When CuSn₃O₄ (space group #25) is calculated with r2SCAN+rVV10, the calculated band gap is 0.00 eV.
When ordered NaIn₀.₅Ga₀.₅H₂ (space group #38) (ε_[001] = +1.6%, uniaxial) is calculated with HSE, the volume is 16.7 Å³ per atom.
We ran r²SCAN on ordered GeS₀.₂₅Se₀.₂₅Te₀.₅ (space group #160) (biaxial ε∥ = -0.5%, (0001) plane) and found that its lattice constant a is 4.005 Å, its lattice constant c is 43.25 Å, its density is 5.444 g/cm³, its mean distance to the nearest neighbour is 2.688 Å, its shortest distance from Ge to its first shell of neighbours is 2.572 Å and its longest distance from Ge to its first shell of neighbours is 3.305 Å.
When Rb₂SCl₆ (space group #225) (ε_[111] = +1%, uniaxial) is calculated with PBEsol+D3(BJ), the static permittivity is 8.1.
We ran GGA-PBEsol on AlN (space group P63/mmc) and found that its energy relative to the wurtzite structure is 267.9 meV/atom.
When WZ indium(III) arsenide (ε_[11-20] = -1%, uniaxial) is calculated with HSE, the calculated band gap is 0.41 eV. Measurements on InAs (wurtzite, P63mc) find a band gap of 0.44 eV (nanostructure, 300 K, polarized photocurrent spectroscopy).
We ran rVV10 on ZrNbGeS₆ (space group #156) and found that its energy of formation is -1.03 eV per atom.
We ran GGA-PBEsol on HgSc2SeTe3 (space group P1) and found that its lowest optical phonon at the zone centre (negative if imaginary) is 24.94 cm⁻¹, its mean electronic relative permittivity is 9.096 and its long-wavelength refractive index (mean over directions) is 3.016.
When ordered Ga₀.₇₅Al₀.₂₅P₀.₅As₀.₅ (space group #25) (0.5 GPa) is calculated with HSE, the calculated smallest direct gap is 2.066 eV.
We ran r²SCAN on B1 lanthanum monoselenide and found that its volume is 28.4 Å³ per atom. As measured, LaSe (Fm-3m) has a volume of 27.60 Å³/atom (diffraction).
We ran r²SCAN on ordered LaLuP₀.₅Sb₀.₅Bi (space group #10) and found that its density is 8.100 g/cm³, its mean distance to the nearest neighbour is 3.076 Å, its lattice constant a is 7.699 Å, its lattice constant b is 4.394 Å, its lattice constant c is 7.721 Å and its β of the conventional cell is 109.9 °.
We ran PBEsol0 on Ca₄BiTe₂Br (space group #139) (remark: without LO-TO splitting) and found that its top optical phonon is 187 cm⁻¹.